* Ga$_{2}$Ta$_{3}$N (P4$_{1}$32, #213): r2SCAN meta-GGA V/N 14.2 Å³/atom
* Cd$_{3}$Mg$_{2}$Se$_{2}$Te$_{3}$ (I$\bar{4}$m2, #119): r2SCAN meta-GGA V/N 32.0 Å³/atom
* GaRh$_{2}$Mn (Fm$\bar{3}$m, #225): r2SCAN+rVV10 V/N 13.5 Å³/atom
* SiSn (P4322): r2SCAN meta-GGA V/N 26.9 Å³/atom
* In4GaNAs4 (I-4): r2SCAN+D4 V/N 23.9 Å³/atom
* NbGa (I41/amd): r2SCAN+D3(BJ)-ATM V/N 16.4 Å³/atom
* AlLuNY₂ (P4/mmm): MACE-MPA-0 (machine-learned potential) V/N 21.3 Å³/atom
* Rh$_{5}$Si$_{3}$ (Pbam, #55): MACE-MPA-0 (machine-learned potential) V/N 13.5 Å³/atom
* B20 iron monosilicide: DFT (PBEsol) V/N 10.7 Å³/atom
* Nb3CoBi (P21/m): PET-OMat-S (machine-learned potential) V/N 18.9 Å³/atom
* S₄VW (Pmma): BEEF-vdW V/N 19.1 Å³/atom
* Al$_{3}$CuInMg$_{2}$Ge$_{2}$ (Amm2, #38): PET-OMat-S (machine-learned potential) V/N 18.5 Å³/atom
* Bi$_{4}$Ni$_{3}$CoZr$_{4}$ (P$\bar{4}$3m, #215): HSE06 hybrid DFT V/N 19.8 Å³/atom
* PdMoW$_{2}$ (P4/nmm, #129): r2SCAN meta-GGA V/N 15.5 Å³/atom
* VNbO4 (Cmm2): PET-OMat-S (machine-learned potential) V/N 11.7 Å³/atom
* AlGa$_{3}$Sb$_{3}$As (Amm2, #38): r2SCAN meta-GGA V/N 27.6 Å³/atom
* GaAlBaO$_{4}$ (P6$_{3}$, #173): r2SCAN meta-GGA V/N 15.4 Å³/atom
* Zn$_{3}$NbTi$_{2}$ (P4/mmm, #123): r2SCAN meta-GGA V/N 15.4 Å³/atom
* In5P4Sb (Imm2): DFT (PBEsol) V/N 27.0 Å³/atom
* K$_{2}$RbBr$_{3}$ (P1, #1): HSE06 hybrid DFT V/N 39.0 Å³/atom
* PdZr$_{2}$Se$_{6}$ (C2/m, #12): DFT (PBEsol) V/N 20.9 Å³/atom
* Eu$_{2}$PI (R$\bar{3}$m, #166): r2SCAN meta-GGA V/N 31.9 Å³/atom [experiment: volume 32.98 Å³/atom (diffraction)]
* Ag$_{2}$Au$_{2}$Ti$_{7}$Zr (I4mm, #107): DFT (PBEsol) V/N 17.1 Å³/atom
* ZrTe (zirconium monotelluride) (P4/nmm, #129): r2SCAN+rVV10 V/N 25.3 Å³/atom [experiment: ZrTe (P-6m2): volume 23.68 Å³/atom (diffraction)]
* Cu$_{3}$Pt$_{3}$Ag$_{2}$ (R$\bar{3}$m, #166): DFT (PBEsol) V/N 14.2 Å³/atom
* Nb3Te5Se (Cm): r2SCAN+D3(BJ) V/N 26.2 Å³/atom
* WRh3Al2 (P4/mmm): HSE06 hybrid DFT V/N 13.5 Å³/atom
* Co$_{2}$Fe$_{8}$Si (C2/m, #12): r2SCAN meta-GGA V/N 11.5 Å³/atom
* NpS$_{2}$ (P4/nmm, #129): PET-OMat-S (machine-learned potential) V/N 19.8 Å³/atom
* KCsS (Pnma, #62): optB88-vdW V/N 34.6 Å³/atom
* Pd$_{2}$Ca$_{3}$BaO$_{6}$ (C2, #5): MACE-MPA-0 (machine-learned potential) V/N 15.0 Å³/atom
* antiperovskite Cu4N (Pm-3m): DFT (PBEsol) V/N 11.0 Å³/atom